Computed values

- LaCoSi$_3$ in I4mm: PBEsol mean atomic volume 16.4 Å^3/atom
- ordered Sn$_{3.5}$Si$_{1.5}$C$_2$ in R3m: PBEsol mean atomic volume 19.3 Å^3/atom
- Rb$_2$HgO$_2$ in I4/mmm: PET-OMat-S+D3(BJ) (machine-learned potential) mean atomic volume 24.7 Å^3/atom [lab value: volume 24.20 Å³/atom (diffraction)]
- BaPtSn2 in R-3m: PBEsol mean atomic volume 27.5 Å^3/atom
- Pb4SSe2Te in Cmmm: SevenNet-0 (machine-learned potential) mean atomic volume 30.7 Å^3/atom
- Na$_2$PbBr$_4$ in Cmmm: PBEsol mean atomic volume 31.0 Å^3/atom
- ordered Sr$_{0.5}$Ca$_{0.5}$Te in R3m: PET-OMat-S (machine-learned potential) mean atomic volume 35.6 Å^3/atom
- AlB$_3$P$_2$Sb$_2$ in Cmm2, at 12 GPa: MS1 mean atomic volume 15.5 Å^3/atom
- Hf$_4$N$_2$AsTe in P$\bar{6}$m2: PBEsol mean atomic volume 15.7 Å^3/atom
- SrPdAuSiGe in C2: r2SCAN+SOC mean atomic volume 19.7 Å^3/atom
- NaSbTe$_2$ in R3m: r2SCAN+D4 mean atomic volume 31.8 Å^3/atom
- CdAgRhH6 in F-43m: PET-OMAD-S (machine-learned potential) mean atomic volume 8.5 Å^3/atom
- MnCr$_2$Te$_4$ in P$\bar{1}$: HSE06 mean atomic volume 25.9 Å^3/atom
- In4GaP3Sb2 in R3m, +1.6% biaxial strain in the (11-20) plane: PBEsol mean atomic volume 28.3 Å^3/atom
- B$_2$NAs in P$\bar{4}$m2, +1.6% uniaxial strain along [001]: r2SCAN+rVV10 mean atomic volume 9.6 Å^3/atom
- PbBrI in R$\bar{3}$m, +1% biaxial strain in the (0001) plane: r2SCAN+D3(BJ) mean atomic volume 39.5 Å^3/atom
- ordered Ba$_{0.5}$Sr$_{0.5}$SnN$_2$ in I$\bar{4}$, -0.5% uniaxial strain along [110]: vdW-DF-cx mean atomic volume 17.9 Å^3/atom
- K3NaTe2 in P-4m2: HSE06 mean atomic volume 42.6 Å^3/atom
- W$_2$SeO$_5$ in I4/mmm: PET-OMAD-S (machine-learned potential) mean atomic volume 15.7 Å^3/atom
- MoSi2-type Au$_2$Al in I4/mmm: r2SCAN mean atomic volume 16.4 Å^3/atom
- TiSn$_2$O$_6$ in P$\bar{3}$1m: WC mean atomic volume 11.5 Å^3/atom
- Zn$_3$SbI$_3$ in Pm: r2SCAN mean atomic volume 34.3 Å^3/atom
- tetragonal Ba₂HFBr₂ in P-4m2: PBEsol mean atomic volume 24.2 Å^3/atom
- zinc-blende MgSe in F-43m, -1.5% biaxial strain in the (110) plane: r2SCAN mean atomic volume 25.8 Å^3/atom
- LaYAl2 in P4/mmm: HSE06 mean atomic volume 25.3 Å^3/atom
- NbWS$_3$Se in P3m1: SCAN+rVV10 mean atomic volume 19.3 Å^3/atom
- ordered CdS$_{0.75}$Se$_{0.25}$ in I4/mmm, +2% uniaxial strain along [100]: r2SCAN-L mean atomic volume 21.3 Å^3/atom
- ordered Mg$_{0.25}$Zn$_{0.75}$Te in Pm: PBEsol mean atomic volume 29.2 Å^3/atom
- NiYScSiO$_6$ in R3: PET-OMat-S (machine-learned potential) mean atomic volume 10.4 Å^3/atom
- SeOF2 in P21/m, at 1 GPa: r2SCAN+D3(BJ) mean atomic volume 14.7 Å^3/atom [lab value: SeOF2 (Pca21) at ambient pressure: volume 16.44 Å³/atom (diffraction)]
- KGaGeSe$_2$S$_2$ in C2: r2SCAN mean atomic volume 27.8 Å^3/atom
- Ba$_4$RhAsBr$_2$ in P2/m: optB86b-vdW mean atomic volume 36.0 Å^3/atom